{"compound": "TlIn3Sc4O8", "space_group": "Pm, No. 6", "method": "DFT-HSE06", "calculated energy band gap [eV]": 1.93}
{"compound": "La4Pd2Ag5", "space_group": "P2/m", "method": "DFT-PBEsol", "DOS near EF (about ±0.4 eV) [states/eV per atom]": 0.681}
{"compound": "BaMn2Ge2", "space_group": "I4/mmm", "method": "DFT-r2SCAN", "DOS near EF (about ±0.2 eV) [states/eV per atom]": 0.620, "spin polarization near EF [%]": -2.18, "maximum local spin moment [Bohr magnetons]": 3.273, "measured": "ordered moment = 3.6 μB (for Mn, roughly, at 2 K, by neutron diffraction)"}
{"compound": "TiMoVO6", "space_group": "P4_2nm, No. 102", "method": "PBEsol+DMFT", "maximum PM-phase persistent d-shell moment [Bohr magnetons]": 0.951, "maximum short-time (τ = 0) d-shell moment [Bohr magnetons]": 1.775, "quasi-particle mass in units of the bare band mass": 1.947}
{"compound": "LaY3Si4", "space_group": "Cm", "method": "mBEEF", "E_form [eV/atom]": -0.79}
{"compound": "Ti3Mo2Zn", "system": "(101) film, film thickness ~9 Å, {310}-oriented with respect to the parent cubic axes, V in place of the outermost Ti", "method": "DFT-HSE06", "calculated energy band gap [eV]": 0.00}
{"compound": "UNi4Sn", "space_group": "F-43m, No. 216", "method": "mBEEF", "DOS near EF (about ±0.4 eV) [states/eV per atom]": 1.199, "spin polarization near EF [%]": 49.83, "maximum local spin moment [Bohr magnetons]": 1.399}
{"compound": "epsilon-Fe", "system": "substitutional arsenic impurity, substituted fraction x = 1/36", "method": "DFT-r2SCAN", "DOS near EF (about ±0.4 eV) [states/eV per atom]": 0.924, "spin polarization near EF [%]": -68.89, "total spin magnetic moment of the cell [Bohr magnetons]": 96.77, "maximum local spin moment [Bohr magnetons]": 2.912}
{"compound": "SrAgBi", "space_group": "R-3m, No. 166", "method": "DFT-PBEsol", "DOS near EF (about ±0.2 eV) [states/eV per atom]": 0.205}
{"compound": "perovskite InCrO3", "system": "(001) slab, d_slab = 5.2 Å", "method": "DFT-PBEsol", "remark": "not the ground state; doubtful: the k-mesh, or the interpolation on it, may be too coarse", "net magnetic moment μ [μB per atom]": 0.59}
{"compound": "Ir2CoZn", "system": "(110) film, about 8 Å thick, with Fe for the outermost Co", "method": "DFT (LDA)", "DOS near EF (about ±0.2 eV) [states/eV per atom]": 1.084, "spin polarization near EF [%]": -14.46, "maximum local spin moment [Bohr magnetons]": 2.739}
{"compound": "BaMg2Ge2", "space_group": "I4/mmm, No. 139", "method": "OFR2", "remark": "doubtful: it includes the strain energy of another functional's geometry", "E_form [eV/atom]": -0.53}
{"compound": "Y2ZnO4", "space_group": "C2/m, No. 12", "system": "substitutional gallium on the zinc site, substituted fraction x = 1/4", "method": "DFT-HSE06", "calculated largest eigenvalue gap in the neighborhood of the Fermi level [eV]": 2.326, "calculated energy separation between the highest filled and lowest empty states [eV]": 1.091, "total spin magnetic moment of the cell [Bohr magnetons]": 1, "maximum local spin moment [Bohr magnetons]": 0.069}
{"compound": "Pt6Ni5Si", "space_group": "Cmmm, No. 65", "system": "(010) slab, d_slab = 5.8 Å", "method": "DFT-PBEsol", "E_vac − EF [eV]": 5.38}
{"compound": "Re2SeTe3", "space_group": "P-1, No. 2", "system": "sheet, 1 monolayer", "method": "rev-vdW-DF2", "remark": "doubtful: it includes the strain energy of another functional's geometry", "E_form [eV/atom]": 0.02}
{"compound": "Th2N2Se", "space_group": "P-3m1, No. 164", "system": "(11-20) slab, d_slab = 4.0 Å", "method": "HISS", "CBM depth below vacuum [eV]": 2.23}
{"compound": "NbAgIn", "space_group": "Cmcm, No. 63", "method": "DFT-PBEsol", "volume per atom [A^3/atom]": 18.4}
{"compound": "PbS", "space_group": "P21/m", "system": "(010) surface, 6.0 Å film", "method": "DFT-PBEsol", "mean distance to the closest neighbouring atom [Å]": 2.642, "height difference between the highest and lowest nuclei in the film [Å]": 4.531, "minimum interatomic distance [Å]": 2.543}
{"compound": "In3Ga4P4As3", "space_group": "R3m, No. 160", "system": "substitutional antimony on the phosphorus site (next to 4 In), substituted fraction x = 1/12", "method": "DFT-r2SCAN", "substitution energy [eV]": 0.89}
{"compound": "TaW2Mo5", "space_group": "P4_2/mmc, No. 131", "method": "MACE-MPA-0 (machine-learned potential)", "volume per atom [A^3/atom]": 16.1}
{"compound": "In4GaAs5", "space_group": "R3m", "system": "(11-20) surface, 6.4 Å film", "method": "DFT-r2SCAN", "CBM depth below vacuum [eV]": 4.45}
{"compound": "PbSe", "space_group": "P6_3/mmc, No. 194", "system": "(10-10) slab, d_slab = 14.6 Å", "method": "HSE12+SOC", "remark": "doubtful: it includes the strain energy of another functional's geometry", "γ_surf [J/m^2]": 0.21}
{"compound": "Nb3Ru4Cu", "space_group": "I4/mmm, No. 139", "system": "(100) slab, d_slab = 6.6 Å", "method": "DFT-HSE06", "E_vac − EF [eV]": 4.68}
{"compound": "In7GaSe8", "space_group": "Cm, No. 8", "system": "sheet, 2 layers thick", "method": "r2SCAN+D3(BJ)-ATM", "remark": "doubtful", "CBM depth below vacuum [eV]": 4.32}
{"compound": "TaCo2Al5", "space_group": "I4/mmm, No. 139", "system": "(100) slab, d_slab = 7.8 Å", "method": "DFT-PBEsol", "calculated energy band gap [eV]": 0.00}
{"compound": "NiTl2OsO6", "space_group": "Fm-3m, No. 225", "system": "substitutional gallium on the nickel site, substituted fraction x = 1/4", "method": "r2SCAN+rVV10", "remark": "not the ground state; doubtful: the moment doesn't fit the electron count, so bands are partly filled on this k-mesh", "total spin magnetic moment of the cell [Bohr magnetons]": 7.222, "maximum local spin moment [Bohr magnetons]": 1.753}
{"compound": "Mg3Cu8In", "space_group": "Cm, No. 8", "system": "neutral copper-on-magnesium antisite (next to 12 Cu, 1 In and 3 Mg), 36-atom cell, μi = μi(pure element)", "method": "SevenNet-0 (machine-learned potential)", "ΔEf [eV]": 0.83}
{"compound": "Mo2SSe3", "space_group": "Pmm2, No. 25", "method": "GW (G0W0 from r2SCAN)", "calculated largest eigenvalue gap in the neighborhood of the Fermi level [eV]": 1.213, "calculated energy separation between the highest filled and lowest empty states [eV]": 1.213}
{"compound": "Ca2MgZn4Al3", "space_group": "P-4m2, No. 115", "system": "neutral zinc vacancy (site 1 of 3), 30-site supercell", "method": "DFT-HSE06", "DOS near EF (about ±0.4 eV) [states/eV per atom]": 0.373}
{"compound": "MnPt4Pd3", "space_group": "I4/mmm", "method": "DFT-r2SCAN", "net magnetic moment μ [μB per atom]": 0.71}
{"compound": "Ni2Ge3O8", "space_group": "C2/m, No. 12", "system": "(100) slab, d_slab = 4.7 Å", "method": "DFT-r2SCAN", "net magnetic moment μ [μB per atom]": 0.31}
{"compound": "CaCu2O3", "space_group": "Pmmn, No. 59", "system": "substitutional bismuth on the calcium site, substituted fraction x = 1/8", "method": "DFT-PBEsol", "substitution energy [eV]": 4.12}